First-principles data

| crystal | symmetry | system | method | calculated E_g (direct) [eV] | measured |
|---|---|---|---|---|---|
| orthorhombic LiAg3O2 | Ibam | +2% biaxial strain in the (001) plane, other dimensions held | DFT (PBE) | 0.708 | - |
| monoclinic AlGa3O6 | Cm | +2% biaxial strain in the (010) plane | GW (G₀W₀@PBE) | 4.553 | Al0.5Ga1.5O3 (alloy, monoclinic beta, C2/m): band gap = 5.15 eV (film, XPS energy loss onset) |
| orthorhombic HfZr3O8 | Amm2 | - | PBE0@PBE | 6.939 | - |
| cubic SnC7 | P-43m | - | HSE06@PBE | 2.443 | - |
| AlSb | F-43m | +4.5% biaxial strain in the (111) plane, other dimensions held | DFT (PBE) | 0.503 | unstrained AlSb (zincblende, F-43m): smallest direct gap = 2.3 eV (295 K, critical point E0, electroreflectance) |
| In2B3N5 | Fmm2 | at 0.5 GPa | SCAN | 2.825 | - |
| MoS2 | - | 2D slab, -2.4% biaxial strain in its plane | HSE06@PBE | 2.528 | - |
| rhombohedral SiGe | R3m | - | DFT-LDA | 0.758 | - |
| monoclinic SnSiO4 | P2 | +3% uniaxial strain along [100] | HSE06@PBE | 3.894 | - |
| Al4P3As | P-4m2 | - | GW (G₀W₀@PBEsol) | 2.155 | - |
| SrPbTi2O6 | P4/mmm | - | SCAN | 2.460 | - |
| 2H-SnS2 | P-3m1 | - | r²SCAN+D3(BJ) | 2.252 | smallest direct gap = 2.88 eV (CdI2 type, single crystal, forbidden direct transitions, optical absorption) |